rhombohedral IrAsF<sub>6</sub> in #148; SevenNet-0 (machine-learned potential); incompressibility: 30 GPa
Al₅GaInSb₇ in #160; r2SCAN meta-GGA; incompressibility: 53 GPa
rhombohedral ordered SnS<sub>0.25</sub>Te<sub>0.75</sub> in #160, in the unit cell of Ge<sub>4</sub>STe<sub>3</sub>; r2SCAN meta-GGA; C44: 69.12 GPa; Hill-averaged Poisson ratio: 0.348; polycrystalline longitudinal elastic wave velocity v<sub>l</sub>: 3.973 km/s; polycrystalline transverse sound velocity: 1.918 km/s; Θ<sub>D</sub> (elastic): 215.2 K
monoclinic SnCu<sub>3</sub>O<sub>4</sub> in #7; DFT (PBEsol); electronic DOS in a window of about ±0.4 eV centered on the Fermi energy: 0.527 states/eV per atom; spin polarization around the Fermi energy: -27.44 %; maximum atom-resolved spin moment: 0.323 Bohr magnetons; energy relative to the I-42m ordering: 0.967 meV/atom
hexagonal CoNi<sub>3</sub> in #187, ε<sub>biax</sub> = +0.5% in the (0001) plane; PBEsol+DMFT; largest lasting magnetic moment of any d shell in the paramagnetic regime: 1.026 Bohr magnetons; largest unscreened (instantaneous) d-shell local moment: 1.691 Bohr magnetons; mass enhancement m*/m: 2.375
tetragonal Co<sub>8</sub>Pt in #139; PBEsol+DMFT; largest lasting magnetic moment of any d shell in the paramagnetic regime: 0.896 Bohr magnetons; largest unscreened (instantaneous) d-shell local moment: 1.667 Bohr magnetons; mass enhancement m*/m: 2.466
triclinic C<sub>28</sub>H<sub>14</sub>I<sub>2</sub>N<sub>4</sub> in #2; r²SCAN+D3(BJ); formation energy per atom: 0.05 eV per atom
Na9NTe3 in Pm-3m; DFT (PBEsol); incompressibility: 25 GPa
orthorhombic palladium disulfide in #58, ε<sub>biax</sub> = +2.4% in the (100) plane; DFT (PBEsol); average volume per atom: 17.5 A^3/atom; vs measured: unstrained PdS2 (Pbca): volume 18.99 Å³/atom (diffraction)
cubic TiCo<sub>4</sub>Cu in #216; r²SCAN-L (remark: doubtful); net magnetization: 0.78 μB/atom
Ta3Nb2Rh in P4/mmm; r2SCAN meta-GGA; mass density: 13.32 g cm⁻³; mean nearest-neighbour distance: 2.812 Å; a: 3.267 Å; unit-cell edge length c: 9.711 Å; average nearest-neighbor distance at the 14-coordinate Nb site: 3.019 Å
triclinic CdSnGePAs in #1; r2SCAN meta-GGA; incompressibility: 58 GPa